Simulation summary

Calculations on Nb3Cu (Cmmm) with DFT-PBEsol yield a Poisson's ratio (Hill) of 0.370, an isotropic aggregate VP of 5.247 km s⁻¹, a transverse wave speed cT in a polycrystalline solid of 2.385 km s⁻¹ and a Debye characteristic temperature from elastic data of 317.3 K. With DFT-r2SCAN, we obtain for Ti6PdAu (Pm-3) a Poisson's ratio (Hill) of 0.329, an isotropic aggregate VP of 5.455 km s⁻¹, a transverse wave speed cT in a polycrystalline solid of 2.752 km s⁻¹ and a Debye characteristic temperature from elastic data of 362.5 K. With optB88-vdW, we obtain for Rb2SrCdCl6 (Fm-3m) a Poisson's ratio (Hill) of 0.328. With SOGGA, we obtain for Ba2YAsO6 (Fm-3m) a Poisson's ratio (Hill) of 0.255, an isotropic aggregate VP of 6.456 km s⁻¹, a transverse wave speed cT in a polycrystalline solid of 3.701 km s⁻¹ and a Debye characteristic temperature from elastic data of 514.0 K. Calculations on Zn4Si (Im-3m) with DFT-PBEsol yield a Poisson's ratio (Hill) of 0.344. Calculations on barium aluminum tantalate (Fm-3m) with DFT-r2SCAN yield a Poisson's ratio (Hill) of 0.252, an isotropic aggregate VP of 6.503 km s⁻¹, a transverse wave speed cT in a polycrystalline solid of 3.744 km s⁻¹ and a Debye characteristic temperature from elastic data of 530.7 K. With SOGGA, we obtain for YScAl4 (F-43m) a Poisson's ratio (Hill) of 0.191, an isotropic aggregate VP of 7.151 km s⁻¹, a transverse wave speed cT in a polycrystalline solid of 4.418 km s⁻¹ and a Debye characteristic temperature from elastic data of 546.0 K. Calculations on Sr2AuSi (Amm2) with DFT-PBEsol yield a Poisson's ratio (Hill) of 0.292, an isotropic aggregate VP of 3.483 km s⁻¹, a transverse wave speed cT in a polycrystalline solid of 1.887 km s⁻¹ and a Debye characteristic temperature from elastic data of 205.6 K. With DFT-HSE06, we obtain for LiYAuGa (F-43m) a Poisson's ratio (Hill) of 0.435, an isotropic aggregate VP of 3.170 km s⁻¹, a transverse wave speed cT in a polycrystalline solid of 1.076 km s⁻¹ and a Debye characteristic temperature from elastic data of 134.9 K. Calculations on MgZr3P (Pm-3m) with DFT (LDA) yield a Poisson's ratio (Hill) of 0.278, an isotropic aggregate VP of 6.065 km s⁻¹, a transverse wave speed cT in a polycrystalline solid of 3.363 km s⁻¹ and a Debye characteristic temperature from elastic data of 394.5 K. Calculations on rock-salt ScP (Fm-3m) with DFT-PBEsol yield a Poisson's ratio (Hill) of 0.238, an isotropic aggregate VP of 7.437 km s⁻¹, a transverse wave speed cT in a polycrystalline solid of 4.362 km s⁻¹ and a Debye characteristic temperature from elastic data of 548.7 K. With DFT-PBEsol, we obtain for Ag3VTe4 (P-43m) a Poisson's ratio (Hill) of 0.326, an isotropic aggregate VP of 2.345 km s⁻¹, a transverse wave speed cT in a polycrystalline solid of 1.192 km s⁻¹, a Debye characteristic temperature from elastic data of 126.9 K and a hole conductivity effective mass (directional harmonic mean) of 0.411 m_e. Calculations on NaBaScWO6 (F-43m) with vdW-DF2 yield a Poisson's ratio (Hill) of 0.265, an isotropic aggregate VP of 6.506 km s⁻¹, a transverse wave speed cT in a polycrystalline solid of 3.681 km s⁻¹ and a Debye characteristic temperature from elastic data of 506.4 K. With DFT-PBEsol, we obtain for Hf2MnIr (Fm-3m) a Poisson's ratio (Hill) of 0.306, an isotropic aggregate VP of 4.624 km s⁻¹, a transverse wave speed cT in a polycrystalline solid of 2.443 km s⁻¹ and a Debye characteristic temperature from elastic data of 322.3 K. Calculations on SrScIr4 (F-43m) with DFT-PBEsol yield a Poisson's ratio (Hill) of 0.361, an isotropic aggregate VP of 4.441 km s⁻¹, a transverse wave speed cT in a polycrystalline solid of 2.072 km s⁻¹ and a Debye characteristic temperature from elastic data of 267.8 K. Calculations on IrAl2 (Immm) with DFT-PBEsol yield a Poisson's ratio (Hill) of 0.243, an isotropic aggregate VP of 6.013 km s⁻¹, a transverse wave speed cT in a polycrystalline solid of 3.503 km s⁻¹ and a Debye characteristic temperature from elastic data of 480.4 K. Calculations on half-Heusler HfIrSb with DFT-PBEsol yield a Poisson's ratio (Hill) of 0.306, an isotropic aggregate VP of 4.515 km s⁻¹, a transverse wave speed cT in a polycrystalline solid of 2.389 km s⁻¹ and a Debye characteristic temperature from elastic data of 290.0 K. With DFT-PBEsol, we obtain for Mg2GeS4 (Fd-3m) a Poisson's ratio (Hill) of 0.291, an isotropic aggregate VP of 6.358 km s⁻¹, a transverse wave speed cT in a polycrystalline solid of 3.452 km s⁻¹ and a Debye characteristic temperature from elastic data of 427.0 K. Calculations on Na5AuO2Te (P4/mmm) with DFT-PBEsol (remark: doubtful: two programs disagree under PBEsol) yield a Poisson's ratio (Hill) of 0.312, a transverse wave speed cT in a polycrystalline solid of 1.893 km s⁻¹ and a Debye characteristic temperature from elastic data of 227.3 K. Calculations on NbMo2 (Fd-3m) with SevenNet-0 (machine-learned potential) yield a Poisson's ratio (Hill) of 0.437, an isotropic aggregate VP of 4.998 km s⁻¹, a transverse wave speed cT in a polycrystalline solid of 1.675 km s⁻¹ and a Debye characteristic temperature from elastic data of 218.7 K. Calculations on W2RuPt (Pmmm) with DFT-PBEsol yield a Poisson's ratio (Hill) of 0.283, an isotropic aggregate VP of 5.396 km s⁻¹, a transverse wave speed cT in a polycrystalline solid of 2.969 km s⁻¹ and a Debye characteristic temperature from elastic data of 401.3 K. Calculations on rock-salt rubidium hydride (Fm-3m) with DFT-PBEsol yield a Poisson's ratio (Hill) of 0.206, an isotropic aggregate VP of 2.991 km s⁻¹, a transverse wave speed cT in a polycrystalline solid of 1.819 km s⁻¹ and a Debye characteristic temperature from elastic data of 201.9 K. With PET-OMAD-S (machine-learned potential), we obtain for CsCl-type AlRu a Poisson's ratio (Hill) of 0.292, an isotropic aggregate VP of 6.453 km s⁻¹, a transverse wave speed cT in a polycrystalline solid of 3.499 km s⁻¹ and a Debye characteristic temperature from elastic data of 492.4 K. In the lab, it shows a Poisson's ratio of 0.28 (polycrystal, experimental column of Table 8). Calculations on Cu3AsSe4 (P-43m) with DFT (LDA) yield a Poisson's ratio (Hill) of 0.380, an isotropic aggregate VP of 4.266 km s⁻¹, a transverse wave speed cT in a polycrystalline solid of 1.878 km s⁻¹ and a Debye characteristic temperature from elastic data of 230.7 K. As measured, Cu3AsSe4 (I-42m) has a longitudinal speed of sound of 3.5 km/s (298 K, ultrasound) and a transverse speed of sound of 2.1 km/s (298 K, ultrasound). As measured, Cu3AsSe4 (sphalerite, F-43m) has a Debye temperature of 169 K. With DFT-PBEsol, we obtain for PdAg7 (Fm-3m) a Poisson's ratio (Hill) of 0.354, an isotropic aggregate VP of 4.108 km s⁻¹, a transverse wave speed cT in a polycrystalline solid of 1.952 km s⁻¹ and a Debye characteristic temperature from elastic data of 257.8 K. Calculations on SrPdF6 (Fm-3m) with HSEsol yield a Poisson's ratio (Hill) of 0.338. Calculations on YLaSi2 (Amm2) with DFT-PBEsol yield a Poisson's ratio (Hill) of 0.241, an isotropic aggregate VP of 5.431 km s⁻¹, a transverse wave speed cT in a polycrystalline solid of 3.173 km s⁻¹ and a Debye characteristic temperature from elastic data of 368.1 K. With DFT-HSE06, we obtain for Ni4GaGe3 (Im-3m) a Poisson's ratio (Hill) of 0.440, an isotropic aggregate VP of 4.557 km s⁻¹, a transverse wave speed cT in a polycrystalline solid of 1.497 km s⁻¹ and a Debye characteristic temperature from elastic data of 219.8 K. With vdW-DF2, we obtain for Ba2CdSbO6 (Fm-3m) a Poisson's ratio (Hill) of 0.300, an isotropic aggregate VP of 4.932 km s⁻¹, a transverse wave speed cT in a polycrystalline solid of 2.635 km s⁻¹ and a Debye characteristic temperature from elastic data of 344.8 K. With DFT-r2SCAN, we obtain for A15 Ti3Pd a Poisson's ratio (Hill) of 0.365, an isotropic aggregate VP of 5.633 km s⁻¹, a transverse wave speed cT in a polycrystalline solid of 2.601 km s⁻¹ and a Debye characteristic temperature from elastic data of 345.7 K. Calculations on A15 Mo3Sn (Pm-3n) with DFT-PBEsol yield a Poisson's ratio (Hill) of 0.295, an isotropic aggregate VP of 6.084 km s⁻¹, a transverse wave speed cT in a polycrystalline solid of 3.280 km s⁻¹ and a Debye characteristic temperature from elastic data of 430.5 K. With SG4, we obtain for Pt6GaSb (Fm-3m) a Poisson's ratio (Hill) of 0.374, an isotropic aggregate VP of 4.250 km s⁻¹, a transverse wave speed cT in a polycrystalline solid of 1.905 km s⁻¹ and a Debye characteristic temperature from elastic data of 256.8 K.